Formula & Space group & Case & Theory & Remark & Calculated band gap [eV] & experiment \\
\hline
Al5 Ni1 Pd1 Sr1 & Imm2, No. 44 & - & r2SCAN & - & 0.00 & - \\
ReVS4 & R3m & - & LDA & - & 0.00 & - \\
chalcopyrite silver aluminium diselenide & I-42d, No. 122 & - & evGW@r²SCAN & - & 2.65 & band gap 2.7 eV (powder, diffuse reflectance) \\
VAu4 & C2/m & +3% biaxial strain in the (100) plane & LDA & - & 0.00 & - \\
Nb2 S1 Se1 Te2 & P3m1, No. 156 & ordered, space group P3m1, 8% unlike pairs & HSE06+D3(BJ) & - & 0.00 & - \\
N1 Ru1 Zr2 & Immm, No. 71 & - & rSCAN & - & 0.00 & - \\
Cs2 O6 Rb1 Rh1 & Fm-3m, No. 225 & (001) in-plane biaxial strain of +2% & optB88-vdW & - & 0.00 & - \\
S8 Sn1 Ti1 V2 & P2/m, No. 10 & - & HISS & - & 0.00 & - \\
titanium monosulphide & P-6m2, No. 187 & at 16 GPa & PBEsol & - & 0.00 & - \\
C31H19N3 & Cc, No. 9 & - & rVV10 & - & 2.22 & - \\
Hf4 Mo1 N6 Nb1 & Amm2, No. 38 & - & HSE06 & - & 0.00 & - \\
Zr8Ir5RhMn2 & Cm & - & r2SCAN & - & 0.00 & - \\
ErOF & R-3m & - & DD-r²SCANH & - & 6.96 & - \\
molybdenum monocarbide & F-43m, No. 216 & - & GW (G₀W₀@PBE) & - & 0.00 & MoC (phase not stated): band gap 0 eV (a metal, no gap) \\
PoSbBr & P3m1 & - & HSE06+D3(BJ) & - & 0.51 & - \\
As4 Hf4 Ir1 Rh3 & P-43m, No. 215 & - & HSE06 & - & 0.86 & - \\
C15 NbCr2 & Fd-3m, No. 227 & under uniaxial strain of -1% in the [110] direction & LDA & - & 0.00 & - \\
Al3 Mo2 & I4/mmm, No. 139 & at 6 GPa & HSE06 & - & 0.00 & - \\
Ga5 Rh1 U1 & P4/mmm, No. 123 & +2.4% strain along [100], no Poisson relaxation & PBEsol & - & 0.00 & - \\
Pt1 Se6 Ti2 & C2/m, No. 12 & - & HISS & doubtful & 0.50 & - \\
Co1 Ge1 Mo1 & Pnma, No. 62 & - & OFR2 & - & 0.00 & - \\
C12H12S4 & P2_1/c, No. 14 & at 1 GPa & DD-RSH-CAM & - & 3.15 & - \\
S1 Sb1 & P-3m1, No. 164 & (0001) in-plane biaxial strain of -0.5% & LDA & - & 0.00 & - \\
Ba1 Ca3 Sr2 & P4/mmm, No. 123 & (100) in-plane biaxial strain of +2% & HSE06 & - & 0.00 & - \\
NaHg2GaS4 & I-42m & - & HSE06 & - & 1.75 & - \\
As2 Ni1 Pd1 Y2 & Pmc2_1, No. 26 & - & PBEsol & - & 0.00 & - \\
IrGe2 & Fm-3m & - & sX-LDA & - & 0.00 & - \\
Al6 As5 Sb1 & Pm, No. 6 & - & HSE06 & - & 1.56 & - \\
Co2 Mn3 Ni4 Pt3 & P2/m, No. 10 & +3.38% [100]/[010] shear strain & LDA (VWN) & - & 0.00 & - \\
HfZr2CrC4 & P1 & Cm order & PBEsol+DMFT & - & 0.00 & - \\
Bi2 Mg1 Zn2 & P-3m1, No. 164 & - & PBEsol & - & 0.00 & - \\
Al1 F6 Ni1 Tl1 & P312, No. 149 & (0001) in-plane biaxial strain of +1.2% & WC & - & 1.66 & - \\